DFT results

formula & symmetry & case & experiment & theory & remark & result \\
\hline
GaZn$_{2}$YMg & I$\bar{4}$m2 & - & - & r2SCAN-L & - & formation energy -0.36 eV atom⁻¹ \\
nitrogen oxychloride (NOCl) & P2$_{1}$/c & at 2 GPa & - & rVV10 & - & softest optical mode frequency at q = 0 (negative if unstable) 26.85 1/cm \\
Bi$_{2}$MgSrCs$_{2}$ & P$\bar{4}$m2 & - & - & HSE12 & - & calculated energy band gap 1.24 eV \\
AlGa$_{2}$In$_{2}$P$_{5}$ & Imm2 & - & - & r2SCAN+D3(BJ)-ATM & - & calculated energy band gap 1.85 eV \\
TaCa$_{2}$RbO$_{5}$ & Immm & - & - & r²SCAN & - & softest optical mode frequency at q = 0 (negative if unstable) 96.41 1/cm; orientation-averaged phonon thermal conductivity at room temperature 3.715 W/m-K; average lattice thermal conductivity of the isotopically pure crystal at room temperature 3.728 W/m-K \\
GaAl$_{3}$O$_{4}$ & P1 & uniaxial [001] strain of +2.4%, laterally clamped & - & evGW@r2SCAN & - & calculated E$_{g}$ (direct) 5.021 eV \\
arsenic oxychloride (AsOCl) & P4/nmm & - & - & r2SCAN+D4 & - & calculated energy band gap 1.98 eV \\
2H-MoTe2 & P63/mmc & -1% biaxial strain in the (0001) plane & unstrained MoTe2 (P63/mmc): smallest direct gap = 1.06 eV (spectroscopic ellipsometry) & DD-PBE0 & - & calculated E$_{g}$ (direct) 1.330 eV \\
LuY$_{2}$LaO$_{6}$ & P3m1 & biaxially strained by -1.5% in the (0001) plane, cell otherwise fixed & - & r²SCAN & without LO-TO splitting & highest optical phonon frequency at Γ 563 1/cm \\
HgSrSi & P6$_{3}$/mmc & uniaxial [0001] strain of +1.6% & - & SOGGA & doubtful: the k-mesh, or the interpolation on it, may be too coarse; without LO-TO splitting & highest optical phonon frequency at Γ 274 1/cm \\
Ga$_{2}$LaMg & P4/mmm & - & - & optPBE-vdW & - & elastic tensor component C$_{33}$ 90.91 GPa; elastic tensor component C$_{44}$ 37.59 GPa; Poisson's ratio (Hill) 0.234; polycrystalline longitudinal elastic wave velocity v$_{l}$ 4.173 km s⁻¹; transverse acoustic velocity v$_{T}$ in polycrystalline form 2.458 km s⁻¹; elastic Debye temperature θ$_{D}$ 281.7 K \\
SnInZn$_{2}$Pd$_{4}$ & P4/mmm & - & - & PET-OMAD-S (machine-learned potential) & - & cell volume per atom 15.5 Å^3/atom \\
MgZnS2 & I-42d & +1% uniaxial strain along [110] & - & PBEsol & without LO-TO splitting & highest optical phonon frequency at Γ 349 1/cm \\
Ga$_{4}$InP$_{2}$As$_{3}$ & R3m & - & - & AM05 & doubtful: it includes the strain energy of another functional's geometry & formation energy -0.31 eV atom⁻¹ \\
Sn$_{2}$Ir$_{2}$Cd & P$\bar{3}$m1 & - & - & PBEsol & - & formation energy -0.12 eV atom⁻¹ \\
Ca$_{3}$SrK$_{2}$Rb$_{2}$Sb$_{4}$ & Fmm2 & - & - & HSE06 & doubtful: it includes the strain energy of another functional's geometry & mixing enthalpy with respect to P4mm RbKCa$_{2}$Sb$_{2}$ and P4mm RbKSr$_{2}$Sb$_{2}$ 3.570 meV per atom \\
monoclinic digallium triselenide & - & biaxially strained by +1.6% in the (001) plane & unstrained Ga2Se3 (Cc): volume = 24.56 Å³/atom (diffraction) & HSE06 & - & cell volume per atom 26.1 Å^3/atom \\
YPtSb & F-43m & - & volume = 23.05 Å³/atom (diffraction) & PBEsol & - & cell volume per atom 23.2 Å^3/atom \\
CdNa$_{2}$STe & P3m1 & +2.25% [1$\bar{1}$00]/[0001] shear strain & - & HSE06 & - & mean NN distance 2.734 Å; shortest S–neighbor distance in the first coordination shell 2.540 Å; longest S bond length in the first coordination shell 3.040 Å \\
PbAlMn & I4mm & - & - & BEEF-vdW & doubtful: it relaxed to a cell whose proportions differ from the given one's by over 8% & bulk modulus 46 GPa \\
TiMo2Ir & F-43m & on the lattice of TiMo2Al & - & PBEsol & - & λ$_{ep}$ 0.797; electron MFP at room temperature 2.248 nm \\
ZrSn$_{2}$S$_{4}$Te$_{2}$ & P3m1 & - & - & rVV10 & - & cell volume per atom 26.4 Å^3/atom \\
InAlNi & F$\bar{4}$3m & - & - & r²SCAN & - & density 6.434 g/cm^3; mean NN distance 2.561 Å; average distance between In and its 4 nearest neighbours 2.561 Å; average distance between Al and its 4 nearest neighbours 2.561 Å \\
MoPt2Al & P4/mmm & - & - & r²SCAN & - & electronic DOS in a window of about ±0.2 eV centered on the Fermi energy 0.737 states/eV per atom; avg. Fermi velocity v$_{F}$ 4.258 10⁵ m/s \\